Calculated properties

rev-vdW-DF2 gives ReW₃S₅Se₃ (P3m1, trigonal) an electronic density of states near the Fermi level (within about 0.4 eV) of 0.231 states/eV per atom.

HSE06 hybrid DFT gives Hf₂BiLiO₆ (P4/mmm, tetragonal) a calculated E_g of 3.14 eV.

HSE06@PBE predicts that wurtzite gallium(III) arsenide has a calculated direct gap E_g,dir of 1.263 eV. Experiment gives GaAs (cubic, F-43m) a band gap of 1.35 eV.

DFT (PBEsol) predicts that germanium(II) oxide (Fm3̄m, cubic) has an incompressibility of 126 GPa.

DFT (PBE) gives Li4NCl (R-3m) (-1% biaxial strain in the (0001) plane) a strain energy E_s of 0.892 meV/atom and a mean biaxial stress (tension positive) of -1.141 GPa.

SevenNet-0 (machine-learned potential) predicts that Cu₄Zr₃Si₂ (P6̄2m, hexagonal) has a V/N of 15.7 Å³ per atom. When it is measured, the volume is 15.55 Å³/atom (diffraction).

non-SCC DFTB (tight binding) gives 21R-silicon carbide (R3m, rhombohedral) a V/N of 10.5 Å³ per atom. In experiments on SiC (P3m1), the volume is 10.35 Å³/atom (diffraction).

mBJ predicts that manganese dioxide (P4₂nm, tetragonal) (+0.5% uniaxial strain along [110]) has a calculated E_g of 1.67 eV. When unstrained MnO2 (β) is measured, the band gap is 0.26 eV (thermal gap from intrinsic conduction, intrinsic conductivity vs temperature).